Simulation summary

Within a Pourbaix diagram (r2SCAN, with tabulated energies of ions and oxides), Zr2Ga (I4/mcm) (pH: 7) is found to have a thermodynamic driving force for aqueous decomposition at pH 7 and a potential of 0 V of 3.89 eV per atom, a proportion of atoms other than O and H forming aqueous or gaseous species at 0 V and pH 7 of 0.00 % and a Pilling–Bedworth ratio for the O-containing solids formed at pH 7 and 0 V of 1.6.